Computed values

| crystal | symmetry | case | method | result | experiment |
|---|---|---|---|---|---|
| CeTi2Si2C | P4/mmm | - | r2SCAN | heat of formation -0.83 eV/atom | - |
| Sr2MnReO6 | Fm-3m | - | r2SCAN+U | heat of formation -2.57 eV/atom | - |
| NaAuTe | P63/mmc | no spin | r2SCAN+rVV10 | mean atomic volume 25.7 Å³/atom | NaAuTe (P63/mmc): volume 25.54 Å³/atom (diffraction) |
| Sr2YVO6 | P21/c | - | r2SCAN | mean atomic volume 13.2 Å³/atom | - |
| PtTeCl2 | C2/m | - | HSE06 | theoretical bandgap energy 2.42 eV | - |
| tetragonal spinel CaMn2O4 | - | start: r²SCAN | spin-polarised G0W0 from r2SCAN (with PBEsol+U's spin-orbit coupling added) | Eg (r²SCAN+G₀W₀+SOC) 2.95 eV; exchange splitting of the conduction band edge from G0W0 on top of r2SCAN including spin-orbit coupling 0.00 eV; energy of the lowest unoccupied d level above the conduction band minimum (G0W0 on r2SCAN, with SOC) 0.00 eV | - |
| YGaI | P-3m1 | - | r2SCAN+D4 | mean atomic volume 28.9 Å³/atom | - |
| Gd2CH2 | P-3m1 | - | r2SCAN | D_calc 7.49 g/cm³; cohesive energy 4.64 eV/atom; Fermi-level density of states 0.05 per eV per atom | - |
| gamma-copper monochloride | - | - | the RPA on formation and cohesion (on PBEsol's orbitals) | RPA formation energy -0.57 eV/atom; atomisation energy per atom within the random phase approximation (RPA) 2.71 eV/atom | formation enthalpy -0.698 eV/atom (zincblende, 298 K), cohesive energy 596 kJ/mol, or 3.09 eV per atom (heats of formation) |
| lithium tetrathioantimonate | I-42m | - | r2SCANh | mean atomic volume 21.7 Å³/atom | - |
| molybdenum | Im-3m | - | PBE | D_calc 10.09 g/cm³; energy relative to competing phases 2 meV/atom; cohesive energy 6.31 eV/atom; Fermi-level density of states 0.61 per eV per atom | density 10.2 g/cm³ (bcc, 298 K), cohesive energy 6.8 eV per atom (from enthalpy values) |
| Na2TlGdO4 | Fmmm | - | r2SCAN | net magnetization 0.00 μ_B/atom | - |